Task: estimate the r2SCAN result for Sc5AsSe5 (C2/m).
Answer: minimum plasma frequency over polarization directions 2.96 eV, Ep,mid/Ep,max of the three principal plasma energies 0.96, flat-surface absorptance averaged over the solar spectrum 65 %, visible light transmittance of a film 10 nm thick 67 %, Q_LSP (−ε′/ε″) at 633 nm 0.00 and 633 nm reflectivity 20 %

Task: estimate the r2SCAN result for BiTi8O7 (Cmmm) (remark: the magnetic order is undecided).
Answer: magnetic moment per atom 0.1 μB per atom

Q: What does Boltzmann equation in the hybrid HSE06 give for BaZn2O3 (Immm) (temperature: 300)?
A: The direction-averaged lattice thermal conductivity κ_lat at 300 K from the HSE06 phonon BTE is 3.85 W/(m·K), the lattice thermal conductivity along the least conductive direction at 300 K (BTE, HSE06) is 3.73 W/(m·K), the lattice thermal conductivity anisotropy ratio κ_max/κ_min at 300 K (BTE, HSE06) is 1.10, the avg. phonon linewidth/frequency (300 K, BTE, HSE06) is 5.05 % and the off-diagonal fraction κOD/κL at 300 K from phonon Boltzmann transport at the HSE06 level is 11.03 %.

Q: What does r2SCAN give for LuHfN2 (R-3m)?
A: The B0 is 236 GPa.

Task: estimate the r2SCAN0 result for Cd3BeTe4 (P-43m).
Answer: magnetic moment per atom 0.0 μB per atom

Task: estimate the r2SCAN+rVV10 result for CdC6O2N10H8 (Fdd2).
Answer: magnetic moment per atom 0.0 μB per atom

Q: What does r2SCAN give for CdZnSn2Sb4 (I-4)?
A: The density is 5.63 g/cm^3, the ΔE vs. competing phases is 4 meV atom⁻¹, the cohesion energy is 2.50 eV/atom and the density of states at the Fermi level is 0.00 per eV per atom.

Q: What does r2SCAN give for the (001) surface of β-HfMo2O8 (C2/c)?
A: The surface energy is 0.6 J m-2.

Task: estimate the r2SCAN result for Sc2OSe2 (Pnma).
Answer: volume 19 Å3/atom

Task: estimate the r2SCAN result for cubic antiperovskite Ca3AuN.
Answer: B0 60 GPa

Q: What does r2SCAN+U give for scheelite strontium tungstate?
A: The shear modulus is 36 GPa and the Young's modulus E is 92 GPa.

Task: estimate the r2SCAN result for Co5Ru2Si (Pbam).
Answer: highest magnetic moment on any atom 1.93 Bohr magnetons, magnetisation μ0M 1.35 T and absolute value of the spin polarization at EF 14 %

Q: What does r2SCAN give for HfFe6Ge6 (P6/mmm)?
A: The highest magnetic moment on any atom is 2.52 Bohr magnetons, the magnetisation μ0M is 0.00 T, the absolute value of the spin polarization at EF is 0.00 % and the energy gain of the FM state over the most stable alternative spin configuration is -34 meV per magnetic atom.
As measured, it has an ordered moment of 1.9 μB (for Fe, powder neutron diffraction at low temperature).

Q: What does r2SCAN+rVV10 give for the (0 1 0) surface of ZrTe5 (zirconium pentatelluride) (Cmcm)?
A: The work function is 4.4 eV.

Q: What does HSE06 give for MnGa4O8 (C2/m)?
A: The calculated Eg is 3.3 eV.

Q: What does Boltzmann equation in the hybrid HSE06 give for wolframite indium tantalate?
A: The off-diagonal fraction κOD/κL at 300 K from phonon Boltzmann transport at the HSE06 level is 2.86 %, the lattice thermal conductivity anisotropy ratio κ_max/κ_min at 300 K (BTE, HSE06) is 1.70, the phonon thermal conductivity κph at 300 K in the direction of poorest heat conduction, calculated with HSE06 is 9.10 W/(m·K), the avg. phonon linewidth/frequency (300 K, BTE, HSE06) is 1.47 % and the direction-averaged lattice thermal conductivity κ_lat at 300 K from the HSE06 phonon BTE is 12.16 W/(m·K).

Task: estimate the r2SCAN+rVV10 result for Ga2TeSe2 (I41md).
Answer: volume 28 Å3/atom
As measured, Ga2TeSe2 (I41md) has a volume of 28.26 Å³/atom (diffraction).

Q: What does r2SCAN give for La2MgIn8 (P4/mmm)?
A: The formation energy is -0.4 eV/atom.

Task: estimate the r2SCAN result for Mg2Ga5 (I4/mmm).
Answer: electrical resistivity of a square nanowire 8 nm wide at 300 K (r2SCAN, with any SOC correction) 32.9 μΩ·cm, electron transport relaxation time τtr at 300 K (Drude model, r2SCAN, incl. any SOC correction) 12.2 fs, phonon contribution to the resistivity at 77 K from Ziman's formula with the r2SCAN functional and any spin-orbit coupling (SOC) correction 2.84 μΩ·cm, Drude plasma frequency from r2SCAN, SOC-corrected where applicable 4.90 eV, r2SCAN phonon-limited temperature coefficient of resistivity α at 300 K with any correction for spin-orbit coupling 0.358 % per K and resistivity anisotropy ρ_max/ρ_min 2.12

Q: What does rev-vdW-DF2 give for Nb2N (diniobium nitride) (P-3m1)?
A: The volume is 14 Å3/atom.

Q: What does G0W0@r2SCAN give for Zr2GeTe (R3m)?
A: The G0W0 electron lifetime at 2 eV is 7.4 fs, the inelastic mean free path of electrons at 2 eV from one-shot GW is 2.2 nm, the inelastic mean free path of electrons at 5 eV from one-shot GW is 0.7 nm, the inelastic lifetime τ of 2 eV holes in the G0W0 approximation is 12.9 fs and the inelastic mean free path (IMFP) of 2 eV holes from G₀W₀ is 3.7 nm.

Q: What does r2SCAN give for Zr4TlC3 (P63/mmc)?
A: The shear modulus is 110 GPa and the Young's modulus E is 267 GPa.

Task: estimate the r2SCAN result for MnRhBe2 (Fm-3m).
Answer: Ep,mid/Ep,max of the three principal plasma energies 1, flat-surface absorptance averaged over the solar spectrum 41 %, visible light transmittance of a film 10 nm thick 25 %, Q_LSP (−ε′/ε″) at 633 nm 0.04, 633 nm reflectivity 53 % and difference in reflectivity between polarization directions at a wavelength of 633 nm 0 points

Task: estimate the r2SCAN result for La5Ni2Al3 (Cmcm).
Answer: formation energy -0.4 eV/atom